DFT results

We ran HSE06 with spin-orbit coupling on Cs2Se2 (Immm) and found that its computed band gap is 2.2 eV.
We ran hybrid DFT (HSE06) on ZrGeTe4 (Cmc21) and found that its computed band gap is 0.7 eV. In experiments on it, the band gap is 0.5 eV (photoresponse onset).
When Ta4Nb7AsO28F4 (Cmm2) is calculated with hybrid DFT (HSE06), the computed band gap is 3.2 eV.
When Cu2ZnSnTe3S (Cm) is calculated with hybrid DFT (HSE06), the computed band gap is 0.5 eV.
When Ti4GaAlN2 (#187) is calculated with hybrid DFT (HSE06), the computed band gap is 0.0 eV.
We ran r2SCAN+rVV10 on CrAsO4 (#62) and found that its computed band gap is 2.4 eV.
When α-NaOH (#63) is calculated with hybrid DFT (HSE06), the computed band gap is 4.9 eV.
We ran r2SCANh on Mg3Zn12SnSe16 (#119) and found that its computed band gap is 0.9 eV.
We ran DFT (r2SCAN) on Pb3CdNb2O9 (#8) and found that its computed band gap is 3.1 eV.
We ran r2SCAN+rVV10 on SnSe2S (P21/m) and found that its computed band gap is 0.6 eV.
When LaGaTe2 (#11) is calculated with HSE06+D3, the computed band gap is 1.4 eV.
We ran DFT (r2SCAN) on Cd2SnSiN4 (#31) and found that its computed band gap is 0.5 eV.
We ran hybrid DFT (HSE06) on wolframite-type MgWO4 (#13) and found that its computed band gap is 4.9 eV. Experimentally, MgWO4 (P2/c) has a band gap of 4.06 eV (wolframite, monoclinic).
When barylite-1O (BaBe2Si2O7) is calculated with r2SCAN0, the computed band gap is 9.0 eV.
When Li2GeTeO6 (#146) is calculated with hybrid DFT (HSE06), the computed band gap is 5.4 eV. As measured, it has a band gap of 4.65 eV (powder, diffuse reflectance).
We ran DFT (r2SCAN) on Ag2BeSiSe4 (#7) and found that its computed band gap is 2.0 eV.